Computed values

Task: estimate the PBEsol result for LiIS3 in P63 (remark: doubtful).
Answer: hole effective mass (harmonic mean over directions) 3.760 mₑ

Task: estimate the LDA result for ordered Sr0.5Ca0.5 in P4/mmm.
Answer: bulk modulus K 16 GPa

Q: What does r2SCAN give for rock-salt LiCl in Fm-3m (at 4 GPa)?
A: The electron band mass is 0.42 mₑ.

Task: estimate the PBEsol result for D022 HfAl3.
Answer: N(E) within ~0.2 eV of EF 0.319 states/eV per atom, mean carrier speed at the Fermi energy 6.421 10⁵ m/s, Drude plasma energy ħω_p averaged over directions 4.828 eV, ωp (basal plane) 4.939 eV, unscreened plasma frequency along c 4.598 eV and product of resistivity and electron mean free path, averaged over directions 15.15 10⁻¹⁶ Ω m²

Q: What does PBEsol give for zinc-blende ZnS in F-43m (at 3 GPa)?
A: The electron band mass is 0.18 mₑ.
Experiment gives ZnS (zincblende, F-43m) at ambient pressure an electron mass of 0.34 m_e (average mass at zone centre).

Task: estimate the PBEsol result for TiMoSiC in P63mc.
Answer: density 6.120 g cm⁻³, average nearest-neighbor distance 2.227 Å, a 3.063 Å, lattice constant c 12.28 Å and mean Si-site bond distance (CN = 12) 2.835 Å

Task: estimate the PBEsol result for Zr2Mo2CN in I-4m2.
Answer: density 7.869 g cm⁻³, average nearest-neighbor distance 2.087 Å, a 4.438 Å, lattice constant c 8.581 Å and mean Zr-site bond distance (CN = 3) 2.195 Å

Q: What does PBE+D3(BJ) give for SrGaSnH in P3m1 (+1.6% biaxial strain in the (0001) plane, other dimensions held)?
A: The calculated lowest direct band-gap energy E_dir is 0.311 eV.

Q: What does HSE06 give for In2GaN3 in P-3m1?
A: The calculated Eg is 1.52 eV.

Q: What does LDA give for SrSe in Fm-3m (on the lattice of CaSe)?
A: The calculated Eg is 1.39 eV.
In experiments on unstrained SrSe (NaCl type, Fm-3m), the band gap is 3.81 eV (single crystal, 2 K, indirect, X conduction band to Gamma valence band).

Q: What does PBE give for the osmium boride OsB2 in P63/mmc?
A: The volume per atom is 9.2 A^3/atom.
Experiment gives OsB2 (Pmmn) a volume of 9.14 Å³/atom (diffraction).

Task: estimate the r2SCAN result for Ca4SO3 in Pm-3m (remark: doubtful: it includes the strain energy of another functional's geometry).
Answer: E_f -2.78 eV/atom